Li<sub>3</sub>IrSn (R3m, #160) by r2SCAN -> volume per atom 15.8 Å3/atom
ScAg<sub>2</sub> (I4/mmm, #139) by r2SCAN -> volume per atom 18.6 Å3/atom
CrB-type HfAl by BEEF-vdW -> volume per atom 19.0 Å3/atom
Li<sub>2</sub>CuSi (F-43m, #216) by PBEsol -> volume per atom 12.0 Å3/atom
Cs<sub>5</sub>GeP<sub>3</sub> (P-62m, #189) by r2SCAN -> volume per atom 44.6 Å3/atom [expt.: Cs5GeP3 (Pnma): volume = 37.21 Å³/atom (diffraction)]
InGe<sub>2</sub>SCl (P3m1, #156) by vdW-DF3-opt2 -> volume per atom 26.2 Å3/atom
LaPtSi (I4<sub>1</sub>md, #109) by r²SCAN+rVV10 -> volume per atom 22.0 Å3/atom
BaPb<sub>2</sub>F<sub>6</sub> (I4/mmm, #139) by HSE06 -> volume per atom 18.3 Å3/atom
Zr<sub>2</sub>SnC MAX phase by r2SCAN -> volume per atom 18.1 Å3/atom
KYS<sub>2</sub> (R-3m, #166) by r2SCAN -> volume per atom 25.9 Å3/atom [expt.: volume = 25.54 Å³/atom (293 K, diffraction)]
CsAuO (Cmcm) by r²SCAN+rVV10 -> volume per atom 29.1 Å3/atom [expt.: CsAuO (I4/mmm): volume = 26.54 Å³/atom (diffraction)]
Ru<sub>2</sub>Os<sub>3</sub>AlB<sub>4</sub> (Pmmm, #47) by r2SCAN -> volume per atom 10.9 Å3/atom
K<sub>3</sub>NaPb<sub>4</sub>O<sub>6</sub> (R3, #146) by r2SCAN -> volume per atom 20.5 Å3/atom
Zr3CN2 (P-3m1) by PBEsol -> volume per atom 12.1 Å3/atom
YbAuAl (Pnma, #62) by r2SCAN -> volume per atom 20.6 Å3/atom
Mg<sub>2</sub>ZnO<sub>3</sub> (I4/mmm, #139) by HSE06 -> volume per atom 9.4 Å3/atom